r2SCAN with spin-orbit coupling gives In2Se2S (space group R3m) an electronic band gap Eg at the r²SCAN+SOC level of 1.09 eV.
r2SCAN with spin-orbit coupling predicts that In27BiP26 (space group F-43m, cubic) has an electronic band gap Eg at the r²SCAN+SOC level of 0.67 eV.
r2SCAN with spin-orbit coupling predicts that La3CuSiS7 (space group P6_3, hexagonal) has an electronic band gap Eg at the r²SCAN+SOC level of 2.00 eV.
Experimentally, CdTe0.2Se0.8 (alloy, P63mc) has a band gap of 1.56 eV (film, optical absorption). r2SCAN with spin-orbit coupling predicts that ordered CdTe0.2Se0.8 (space group P3m1, trigonal) has an electronic band gap Eg at the r²SCAN+SOC level of 0.22 eV.
r2SCAN with spin-orbit coupling gives Ba4Bi2O (space group I4mm, tetragonal) an electronic band gap Eg at the r²SCAN+SOC level of 0.37 eV.
r2SCAN with spin-orbit coupling gives HgZn3Te4 (space group P-43m) an electronic band gap Eg at the r²SCAN+SOC level of 0.90 eV.